HfAu8 (I4/mmm, No. 139) / GGA-PBEsol / E_f -0.2 eV atom⁻¹
CuHf (Pm-3m, No. 221) / LDA / E_f -0.1 eV atom⁻¹
VW3O8 (Pmmn, No. 59) / LDA (remark: doubtful: it includes the strain energy of another functional's geometry) / E_f -2.5 eV atom⁻¹
RbZnCO3F (P-6m2) / SevenNet-0 (machine-learned potential) / E_f -1.7 eV atom⁻¹
KHgBr3 (Pm-3m, No. 221) / vdW-DF3-opt2 / E_f -1.1 eV atom⁻¹ [experiment: KHgBr3 (phase not stated): formation enthalpy -550.2 kJ/mol]
LuLi4 (I4/m) / BEEF-vdW / E_f 0.1 eV atom⁻¹
Mo6Ru7 (R-3m, No. 166) / r²SCAN+rVV10 / E_f 0.2 eV atom⁻¹
CaTiH5 (Imma, No. 74) / r²SCAN+D3(BJ) / E_f -0.3 eV atom⁻¹
PtNiCuAl (Pmmm, No. 47) / HSE06 (remark: doubtful: it includes the strain energy of another functional's geometry) / E_f -0.6 eV atom⁻¹
Y4IrTe3 (I4/mmm, No. 139) / r²SCAN / E_f -1.2 eV atom⁻¹
triuranium silicide (U3Si) (Pm-3m, No. 221) / GGA-PBEsol / E_f -0.2 eV atom⁻¹ [experiment: U3Si (I4/mcm): formation enthalpy -105 kJ/mol, or -0.271 eV per atom (at 298 K, by calorimetry)]
Ca2Nb2O7 (C2/m) / HSE06 / E_f -3.1 eV atom⁻¹ [experiment: Ca2Nb2O7 (P21): formation enthalpy -3346 kJ/mol (298.15 K)]
Ti6CdSn (Pmm2, No. 25) / HSE06 (remark: doubtful: it includes the strain energy of another functional's geometry) / E_f -0.1 eV atom⁻¹
KHgH3 (Pm-3m, No. 221) / r²SCAN / E_f 0.0 eV atom⁻¹
Ni2CuPb (Fm-3m, No. 225) / r²SCAN / E_f 0.2 eV atom⁻¹
ZrMn2Cd3 (P4/mmm, No. 123) / MACE-MPA-0 (machine-learned potential) (remark: doubtful: it relaxed to a cell whose proportions differ from the given one's by over 8%) / E_f 0.1 eV atom⁻¹
HgHfN2 (P3m1, No. 156) / SCAN+rVV10 / E_f -0.7 eV atom⁻¹
Sc5Ga4 (C2/m, No. 12) / LDA / E_f -0.6 eV atom⁻¹
AuNi4In (Cmmm) / r²SCAN+rVV10 / E_f 0.0 eV atom⁻¹
MoCo2Al3 (P4/mmm) / mBEEF / E_f -0.5 eV atom⁻¹
BaNbS3 (Pm-3m, No. 221) / PET-MAD-S 1.6 (machine-learned potential) / E_f -1.7 eV atom⁻¹
Ni5GaP (P4/mmm, No. 123) / r²SCAN / E_f -0.4 eV atom⁻¹
ZrPtSi (Pnma) / LDA (remark: doubtful: it includes the strain energy of another functional's geometry) / E_f -1.3 eV atom⁻¹
Sr2AgBi (Pm-3m, No. 221) / PET-OMat-S (machine-learned potential) / E_f -0.6 eV atom⁻¹